DFT results

Within DFT (r2SCAN), CsVWO6 [#76] is found to have an energy of formation of -2.47 eV per atom.
CaSnSiO5 [C2/c] was studied in DFT (r2SCAN), where its energy of formation equals -2.75 eV per atom.
La6UO12 [R-3] was studied in DFT (r2SCAN), where its energy of formation equals -3.73 eV per atom.
Within DFT (r2SCAN), LiZn2Al [#187] is found to have an energy of formation of -0.04 eV per atom.
As measured, TeO2 (P41212) has a formation enthalpy of -77.1 kcal/mol (298 K). tellurium dioxide (TeO2) [#62] was studied in r²SCAN+rVV10, where its energy of formation equals -1.09 eV per atom.
LaNi2Sn2 [#129] was studied in DFT (r2SCAN), where its energy of formation equals -0.57 eV per atom.
Mg2NiH4 [Fddd] was studied in DFT (r2SCAN), where its energy of formation equals -0.15 eV per atom.
Within DFT (r2SCAN), thallium hexafluoroantimonate (TlSbF6) [#148] is found to have an energy of formation of -2.48 eV per atom.
Within vdW-DF3-opt2, Pb2TeI2 [#166] is found to have an energy of formation of -0.52 eV per atom.
PtZnSi [#216] was studied in DFT (r2SCAN), where its energy of formation equals -0.47 eV per atom.
Experimentally, LiAlO2 (P41212) has a formation enthalpy of -1190 kJ/mol, or -3.08 eV/atom (298 K, Kubaschewski's thermochemical tables). lithium aluminate (LiAlO2) [#186] was studied in DFT (r2SCAN), where its energy of formation equals -2.93 eV per atom.
KAsBr6 [#148] was studied in r²SCAN+rVV10, where its energy of formation equals -0.65 eV per atom.
As measured, I2O5 (P21/c) has a formation enthalpy of -158.2 kJ/mol, or -0.2342 eV/atom. Within r²SCAN+D4, I2O5 [P21/c] is found to have an energy of formation of -0.27 eV per atom.
Li2PdP [#160] was studied in DFT (r2SCAN), where its energy of formation equals -0.70 eV per atom.
Li9Cu5Si5 [#82] was studied in DFT (PBEsol), where its energy of formation equals -0.27 eV per atom.
Pd2Bi [#139] was studied in DFT (PBE), where its energy of formation equals -0.24 eV per atom.
Within DFT (r2SCAN), Ra2LaTaO6 [#12] is found to have an energy of formation of -3.32 eV per atom.
As measured, TaSi2 (P6222) has a formation enthalpy of -28 kcal/mol (approximate value). C40 tantalum disilicide [#180] was studied in r²SCAN+rVV10, where its energy of formation equals -0.49 eV per atom.
BaIn6 [#65] was studied in DFT (PBEsol), where its energy of formation equals -0.23 eV per atom.
Within r²SCAN+rVV10, Ba2N3 [P-1] is found to have an energy of formation of -0.70 eV per atom.
Within r²SCAN+U, Li2FeIO6 [#148] is found to have an energy of formation of -1.35 eV per atom.
Within r²SCAN+rVV10, KNbO2F2 [#11] is found to have an energy of formation of -3.12 eV per atom.
SiI [#194] was studied in vdW-DF3-opt2, where its energy of formation equals -0.10 eV per atom.
RaAcTl2 [#123] was studied in DFT (r2SCAN), where its energy of formation equals -0.45 eV per atom.